DFT results

We ran LAK on Hf4RuN5 (I4/mmm) (remark: doubtful: it includes the strain energy of another functional's geometry) and found that its formation energy per atom is -1.46 eV atom⁻¹. When NaTi₂Ni₆O₁₃ (R3̄) is calculated with DFT (r2SCAN), the net magnetization is 0.32 μB per atom. When HfSnO₄ (P4̄m2) (at a pressure of 3 GPa) is calculated with HSE06@PBE, the calculated band gap is 3.25 eV. When Zr₂WTiO₈ (Pm) is calculated with DFT (PBEsol) (remark: doubtful), the net magnetization is 0.00 μB per atom. When rock salt aluminum arsenide (Fm3̄m) is calculated with MACE-MPA-0 (machine-learned potential), the bulk modulus is 82 GPa. When AlAs (zincblende, F-43m) is measured, the bulk modulus is 77 GPa. We ran DFT-LDA on SnTe (Cmcm) (remark: doubtful) and found that its DOS near E_F (about ±0.2 eV) is 0.030 states/eV per atom. When InAlO3 (R32) (-0.5% biaxial strain in the (0001) plane) is calculated with HSE06@PBE, the calculated band gap is 4.26 eV. When an atomically thin sheet of HfSnS₄ is calculated with HSEsol, the electron affinity is 6.22 eV. When YScIn2N4 (Pm) (-1.5% biaxial strain in the (001) plane) is calculated with DFT (PBEsol), the cell volume per atom is 12.4 Å3/atom. When HfZr₂Zn (Fm3̄m) is calculated with PET-OMat-S (machine-learned potential) (remark: without LO-TO splitting), the top zone-centre optical mode is 160 cm⁻¹. When ordered W₀.₇₅Mo₀.₂₅SeTe (Pm) (uniaxially strained by +2.4% along [100]) is calculated with rev-vdW-DF2, the direction-averaged hole mass m_h (harmonic mean) is 1.226 m0, the strain energy per atom is 5.535 meV per atom and the axial stress under uniaxial loading (tensile positive) is 3.185 GPa. We ran DFT (r2SCAN) on HfTaGeO₆ (Imm2) and found that its maximum first-shell O–neighbour separation r_max is 2.590 angstrom. When CuInSn₂P₄ (I4̄) (uniaxially strained by +1.2% along [001]) is calculated with DFT (PBE), the cell volume per atom is 24.5 Å3/atom. We ran SevenNet-0 (machine-learned potential) on NiCuIn (P3m1) and found that its elastic constant C11 is 161.4 GPa, its elastic constant C12 is 121.2 GPa, its elastic constant C13 is 100.2 GPa, its elastic constant C33 is 183.3 GPa and its elastic constant C44 is 2.75 GPa. We ran DFT (PBE) on brownmillerite barium indate (+1.5% strain along the [001] axis, no transverse cell relaxation) and found that its strain energy per atom is 1.592 meV per atom and its axial stress under uniaxial loading (tensile positive) is 2.105 GPa. When ordered TiNiGe₀.₅Si₁.₅ (Pm) (uniaxially strained by -2% along [100]) is calculated with MACE-MPA-0 (machine-learned potential), the cell volume per atom is 13.9 Å3/atom. We ran MACE-MPA-0 (machine-learned potential) on Ga2AlP2As (P3m1) and found that its elastic constant C44 is 35.56 GPa, its ν_VRH is 0.289, its empirical-model Hv is 6.072 GPa, its aggregate compressional wave velocity V_P is 5.924 km/s, its polycrystalline shear wave velocity is 3.225 km/s and its Debye temperature from elastic constants is 383.9 K. We ran GLLB-SC on GaAlO3 (Cm) (+1.5% uniaxial strain along [100]) and found that its calculated band gap is 5.53 eV. As measured, GaAlO3 (alloy, R-3c) has a band gap of 6.45 eV (film, XPS energy-loss onset). When aluminum tantalate (Cmc2₁) (at a pressure of 5 GPa) is calculated with DFT (r2SCAN) (remark: doubtful), the direction-averaged hole mass m_h (harmonic mean) is 1.191 m0. We ran DFT (PBE) on MgCu3O4 (Cm) and found that its cell volume per atom is 11.8 Å3/atom. When ordered Zn₂Sn₀.₅Si₀.₅O₄ (C2/m) (constrained to the Cd₄SnSiO₈ lattice) is calculated with DFT (PBEsol), the mean nearest-neighbour distance is 1.971 angstrom and the average first-shell bond length around the Zn site is 2.215 angstrom. When zinc blende Si₀.₅Ge₀.₅ (F4̄3m) is calculated with DFT-LDA, the mean clamped-ion dielectric constant is 14.89. We ran DFT (PBEsol) on In2GaP2As (P3m1) and found that its arithmetic mean of the Voigt and Reuss shear moduli is 33.36 GPa, its E_VRH is 85.61 GPa, its elastic constant C11 is 114.1 GPa, its elastic constant C12 is 42.32 GPa, its elastic constant C13 is 37.10 GPa and its elastic constant C33 is 132.1 GPa. We ran DFT (PBEsol) on Ga₂Al₄NAs₅ (P3m1) and found that its cell volume per atom is 20.6 Å3/atom.